Simulation summary

Compound  Space group  Method  Computed lowest direct bandgap [eV]  expt.
K$_2$PdBr$_4$  P4/mmm  PBEsol0  3.179  optical gap 1.82 eV (single crystal, 8 K, optical absorption)